DFT results

Within WC, the (110) surface plane of Ta<sub>2</sub>WRu (P4/mmm, #123) (4.5 Å thick film) (remark: doubtful: it includes the strain energy of another functional's geometry) is found to have a surface energy γ of 3.07 J m-2.
Within DFT (PBEsol), the (110) surface of Pb3S2Se (I4/mmm) (6.0 Å film) is found to have a surface energy γ of 0.18 J m-2.
Within PBE+D3(BJ), a neutral Ga interstitial in Ga4PAs3 (Pmm2) (32-atom cell) is found to have a calculated largest gap near E<sub>F</sub> of 0.781 eV and a calculated HOMO-LUMO gap of 0.000 eV. Experiment gives Ga4PAs3 (alloy, F-43m) a band gap of 1.72 eV (film, photoluminescence).
An atomically thin sheet of Ti<sub>2</sub>Sn<sub>3</sub>S<sub>10</sub> (C2/m, #12) (N = 2 layers) was studied in vdW-DF-cx, where its VBM depth below vacuum equals 6.42 eV.
Within DFT (PBE), the (001) surface plane of monoclinic ZrO<sub>2</sub> (7.8 Å thick film) is found to have a VBM depth below vacuum of 7.11 eV.
An atomically thin sheet of ordered BiSbSe<sub>1.5</sub>Te<sub>1.5</sub> (C2/m, #12) (N = 2 layers) was studied in hybrid DFT (HSE06), where its VBM depth below vacuum equals 5.21 eV.
NbW<sub>6</sub> (Fmmm, #69) was studied in GFN1-xTB (tight binding), where its average volume per atom equals 16.8 A^3/atom.
Within DFT (PBE), a Nb<sub>W</sub> center in ordered W<sub>0.5</sub>Mo<sub>0.5</sub>SeTe (P-6m2, #187) (1 out of 4) (remark: doubtful: it includes the strain energy of another functional's geometry) is found to have a substitution energy E<sub>sub</sub> of -1.21 eV.
The (0001) surface of Hf (P6/mmm) (10.1 Å film) was studied in revPBE, where its work function equals 3.11 eV. When Hf (P63/mmc) is measured, the work function is 3.6 eV (thermionic).
Within DFT (PBE), the (110) surface plane of Ti<sub>2</sub>MnCo (P4/mmm, #123) (8.4 Å thick film) is found to have a surface energy γ of 2.41 J m-2.
Within DFT (PBE), B20 MnSi (P213) is found to have a net spin moment of 0.49 μ_B/atom. Measurements on MnSi (P213) find a saturation moment per atom of 0.2 μB (B20, spontaneous moment per Mn; helimagnetic in zero field).
A Sb<sub>Ti</sub> center in TiSiC<sub>2</sub> (P6<sub>3</sub>mc, #186) (12.5% Sb substitution) was studied in DFT (PBEsol) (remark: doubtful), where its total spin moment per cell equals 0.359 Bohr magnetons and its largest local spin magnetic moment μ<sub>spin</sub> equals 0.046 Bohr magnetons.